Simulation summary

GAM run on In₃Al₂P₂Sb₃ (R3m, No. 160), (0001)-plane biaxial strain: +3% finished: energy difference ΔE with respect to the unstrained lattice = 15.44 meV atom⁻¹, average in-plane stress (tensile positive) = 2.614 GPa
LDA run on Na₂Au₂Ba₂Te₃Se (P1, No. 1) (remark: doubtful: it includes the strain energy of another functional's geometry) finished: mixing enthalpy with respect to P2/c NaAuBaSe₂ and P2/c NaAuBaTe₂ = 2.753 meV atom⁻¹
HSE06 run on CoBiS (Pmn2₁, No. 31) finished: min. optical phonon freq. at Γ (imag. as negative) = 91.05 cm^-1
r²SCAN run on Be₂Sn₂PAs₃ (C2, No. 5), +3% (001) biaxial strain, out-of-plane dimension fixed finished: min. optical phonon freq. at Γ (imag. as negative) = 90.52 cm^-1
r²SCAN run on Ga₄Al₂As₅Sb (P3m1, No. 156) finished: orientationally averaged effective hole mass (harmonic average) = 0.234 m_e
r2SCAN+rVV10 run on HfSn₂S₄Se₂ (Cm, No. 8), +2.4% (001) biaxial strain, out-of-plane dimension fixed finished: computed minimum vertical band gap = 0.994 eV
DD-PBE0 run on Cs2SrMg2S4 (C2/m), -0.8% biaxial strain in the (001) plane finished: computed band gap Eg = 4.65 eV
PBEsol run on Mn₂Ge (P6₃/mmc, No. 194) finished: total magnetic moment per atom = 1.35 μB/atom
TM run on MoRuSi (I4mm) finished: formation energy per atom = -0.48 eV per atom
r2SCAN+D3(BJ)-ATM run on ZnAl₂O₄ spinel, (110)-plane biaxial strain: -3% finished: atomic volume = 9.0 Å3/atom; vs lab value: unstrained ZnAl2O4 (Fd-3m): volume = 9.44 Å³/atom (diffraction)
PET-OMAD-S (machine-learned potential) run on Ca₄PAsBr₂ (P2/m, No. 10) finished: Voigt–Reuss–Hill shear modulus = 21.60 GPa, VRH Young's modulus = 53.53 GPa, Voigt-Reuss-Hill Poisson ratio ν_VRH = 0.239, longitudinal acoustic velocity (polycrystalline average) = 4.365 km s⁻¹, transverse acoustic velocity vT in polycrystalline form = 2.555 km s⁻¹, Debye temperature from elastic wave velocities = 282.1 K
PBEsol run on inverse perovskite Sr₃SnO finished: longitudinal acoustic velocity (polycrystalline average) = 4.501 km s⁻¹, transverse acoustic velocity vT in polycrystalline form = 2.801 km s⁻¹, Debye temperature from elastic wave velocities = 308.8 K